Q: What does revPBE give for Ba$_{9}$SrTi$_{10}$O$_{30}$ (P4) (remark: of the electrons alone, at long wavelengths)?
A: The refr. index is 2.35 and the double refraction is 0.231.

Task: estimate the PBE0 result for Ca2MgSi2O7 (P-421m) (remark: of the electrons alone, at long wavelengths).
Answer: refr. index 1.63 and double refraction 0.00831
As measured, it has a refractive index of 1.63 (akermanite, at 589 nm, single value for birefringent crystal) and a size of the birefringence of 0.008 (åkermanite).

Q: What does r2SCAN+rVV10 with independent particles and HSE06's gap, at 589 nm give for rock-salt BaS (Fm-3m) (on the r2SCAN+rVV10 structure)?
A: The refr. index is 2.19 and the double refraction is 0.000.
In experiments on BaS (Fm-3m), the refractive index is 2.155 (at 589 nm).

Q: What does r2SCAN give for orthorhombic I (Cmce) (geometry optimized at the r²SCAN-D4 level) (remark: of the electrons alone, at long wavelengths)?
A: The refr. index is 3.15 and the double refraction is 2.47.
Experimentally, it has a refractive index of 3.34 (at 1800 nm).

Q: What does HSEsol give for alpha-LiZnPO$_{4}$ (remark: of the electrons alone, at long wavelengths)?
A: The refr. index is 1.58 and the double refraction is 0.00945.

Task: estimate the BLYP result for c-BP (remark: of the electrons alone, at long wavelengths).
Answer: refr. index 2.97 and double refraction 0.000
As measured, BP (F-43m) has a refractive index of 3.26 (at 514.5 nm, 298 K, Brewster angle).

Q: What does r2SCAN+rVV10 with independent particles and HSE06's gap, at long wavelengths give for 1T-ZrS$_{2}$ (P-3m1) (r2SCAN+rVV10 optimized structure)?
A: The refr. index is 2.84 and the double refraction is 0.388.
As measured, it has a refractive index of 3.14 (in the basal plane).

Task: estimate the PBEsol result for rock-salt AgBr (remark: of the electrons alone, at long wavelengths).
Answer: refr. index 2.56 and double refraction 0.000
When it is measured, the refractive index is 2.31 (infrared window data).

Task: estimate the r2SCAN+D3 result for alpha-KNO3 (Pnma) (remark: of the electrons alone, at long wavelengths).
Answer: refr. index 1.45 and double refraction 0.165
In the lab, it shows a refractive index of 1.335 (at 589 nm, lower of two listed indices) and a size of the birefringence of 0.172 (niter, single crystal, at 589 nm).

Q: What does r2SCANh give for kyawthuite (BiSbO$_{4}$) (remark: of the electrons alone, at long wavelengths)?
A: The refr. index is 2.16 and the double refraction is 0.104.

Task: estimate the LDA result for Dy$_{3}$Ga$_{5}$O$_{12}$ garnet (remark: of the electrons alone, at long wavelengths).
Answer: refr. index 2.04 and double refraction 0.000

Q: What does LDA give for cubic BaSnO3 (Pm-3m) (remark: of the electrons alone, at long wavelengths)?
A: The refr. index is 2.19 and the double refraction is 0.000.
In the lab, BaSnO3 (Pm-3m) shows a refractive index of 1.92 (cubic perovskite, single crystal, at 1800 nm).

Q: What does PBEsol give for rock-salt MgS (Fm-3m) (remark: of the electrons alone, at long wavelengths)?
A: The refr. index is 2.35 and the double refraction is 0.000.
Experimentally, it has a refractive index of 2.271 (at 589 nm, 298 K).

Q: What does HSEsol give for Sr(N$_{3}$)$_{2}$ (Fddd) (remark: of the electrons alone, at long wavelengths)?
A: The refr. index is 1.69 and the double refraction is 0.369.

Task: estimate the r2SCAN0 result for Bi$_{12}$GeO$_{20}$ (I23) (remark: of the electrons alone, at long wavelengths).
Answer: refr. index 2.25 and double refraction 0.000
Experiment gives it a refractive index of 2.5476 (sillenite, single crystal, at 632.8 nm).

Task: estimate the HSE06 result for B1 LiBr (r²SCAN-relaxed geometry) (remark: on the structure from r²SCAN, of the electrons alone, at long wavelengths).
Answer: refr. index 1.80 and double refraction 0.000
In the lab, it shows a refractive index of 1.784 (at 589.3 nm).